## ilmenite MgO$_3$Ti
PBE0 results
remark: without LO-TO splitting
top optical phonon: 729 cm-1
observed: highest zone-centre phonon = 714 cm⁻¹ (powder, 293 K, Raman spectroscopy)